Simulation summary

Calculations on PtTi3N (#63) with r²SCAN+rVV10 yield a computed bandgap energy of 0.0 eV.

Calculations on the (010) surface of Al2GaN3 (#36) with DFT (r2SCAN) yield an E_surf of 2.2 J/m2.

Calculations on filled skutterudite Fe4LaSb12 with DFT (r2SCAN) yield a site magnetic moment (max.) of 1.13 Bohr magnetons, a volume magnetization μ0M of 0.00 T, a magnitude of the spin polarization at the Fermi level of 0.00 % and an energetic preference for ferromagnetism over the lowest-lying alternative ordering of -16 meV per magnetic atom.

With r²SCAN+rVV10, we obtain for the (11-23) surface of CdZn4Se4S (R3m) an E_surf of 0.7 J/m2.

Calculations on ReHf (#221) with DFT (r2SCAN) yield a computed bandgap energy of 0.0 eV.

With GW (G0W0 from r²SCAN), we obtain for LuYO4 (#8) (start: r²SCAN) a computed bandgap energy of 6.4 eV.

Calculations on SnIn4Te8 (#160) with HSEsol yield a calculated density of 6.21 g/cm^3 and a formation energy ΔEcp relative to the most competing phases of 77 meV atom⁻¹.

Calculations on SnHfSc (#129) (gap: HSE06, wavelength: 248, period: 100, width: 30, height: 150) with Meep, on PBEsol yield a wire-grid PER at 248 nm of 33.5 dB and a TM transmittance of the wire-grid polarizer at 248 nm of 44 %.

With DFT (r2SCAN), we obtain for ordered Hf0.5Zr2.5Si2 (#38) a net spin moment of 0.0 μB per atom.

With DFT (r2SCAN), we obtain for Rh3NiO6 (#10) a volume per atom of 11 Å³ per atom.

As measured, InSe (P63/mmc) has a band gap of 1.27 eV (300 K, optical absorption). Calculations on β-InSe (P63/mmc) with HSE06+D3 yield a computed bandgap energy of 1.2 eV.

Calculations on the (001) surface of BaY2S4 (Pnma) with DFT (r2SCAN) yield an E_surf of 0.7 J/m2.

Calculations on Y2Pb2O7 (#227) with a photodiode's simulation (drift-diffusion, with HSE06's gap and AMSET on r²SCAN's bands) yield a photodiode 3 dB bandwidth of 4.79 GHz, a bandwidth-efficiency product of 4.79 GHz, a J_sat of 393.5 A/cm² and a photodiode quantum efficiency (QE) at 193 nm of 100 %.

With DFT (r2SCAN), we obtain for MgGeO3 (#14) a modulus of elasticity in shear of 64 GPa and a Young's modulus (Y) of 164 GPa.

Calculations on the (111) surface of GaNi6Ti (#123) with DFT (r2SCAN) yield an E_vac − EF of 4.4 eV.

With DFT (r2SCAN), we obtain for ErNaF4 (#141) (remark: 4f levels left out) a computed minimum direct band gap of 7.81 eV.